Computed values

With r2SCAN, we obtain for a 2D sheet of Mn2AsPS6 (remark: doubtful: the result may owe much to the strain of another method's geometry) a magnetic moment of 0.80 μB per atom.
Calculations on FeCu3Co4Mn4Ni4 (I4mm) with PBEsol yield a magnetic moment of 1.31 μB per atom.
With PBE, we obtain for nickel (No. 225) a magnetic moment of 0.66 μB per atom. In experiments on it, the saturation moment per atom is 0.6 μB (fcc).
With PW91, we obtain for Cu2Sb-type MnAlGe (P4/nmm) a magnetic moment of 0.58 μB per atom. In the lab, it shows a net moment of 0.567 μB/atom (extrapolated to 0 K, by magnetisation measurements, on a single crystal).
Calculations on Ba2ZrRuO6 (barium zirconium ruthenium oxide) (No. 12) with LDA yield a magnetic moment of 0.12 μB per atom.
With PBEsol, we obtain for a (110) slab of Ni-Pd compound NiPd (roughly 8 Å in thickness, a {100} face of the cubic parent, outermost nickel substituted with cobalt) a magnetic moment of 0.87 μB per atom.
With PBE, we obtain for MnBiFeRuO6 (No. 146) (remark: not the ground state) a magnetic moment of 0.77 μB per atom.
With PBEsol, we obtain for a (001) slab of niobium carbide (thickness of about 9 Å, with substitution of the outermost Nb by Cr) a magnetic moment of 0.41 μB per atom.
Calculations on TiNbCo6 (P4/mmm) with PBE yield a magnetic moment of 0.54 μB per atom.
With LDA, we obtain for the Fe-Ni compound Fe2Ni3 (No. 12) a magnetic moment of 1.38 μB per atom. In experiments on Fe0.4Ni0.6 (alloy, Fm-3m), the saturation moment per atom is 1.5 μB (magnetisation).
With PBE, we obtain for a (0001) slab of Fe-Co compound FeCo2 (roughly 12 Å in thickness, a {111} face of the cubic parent, outermost cobalt substituted with palladium) (remark: doubtful) a magnetic moment of 1.56 μB per atom.
With PBEsol, we obtain for a (001) film of GdSb (about 9 Å thick) a magnetic moment of 3.52 μB per atom.
With PBE, we obtain for the (010) surface plane of TiVO4 (titanium vanadium oxide) (No. 65) (d_slab = 6.6 Å) a magnetic moment of 0.17 μB per atom.
With PBEsol, we obtain for the (010) surface plane of Mn2CoNiP2 (manganese cobalt nickel phosphide) (No. 11) (d_slab = 6.8 Å) a magnetic moment of 0.96 μB per atom.
With vdW-DF-C09, we obtain for BaFe2P2O8 (No. 2) a magnetic moment of 0.62 μB per atom.
Calculations on the Ru-Co-Sn compound Ru2CoSn (No. 225) with PBEsol yield a magnetic moment of 0.70 μB per atom.